Computed values

Crystal & Symmetry & Method & Average volume per atom [A^3/atom] & experiment \\
\hline
Si & - & AM05 & 20.1 & volume = 20.02 Å³/atom (diffraction) \\
Hg2SeS & P3m1 & PBE & 28.9 & - \\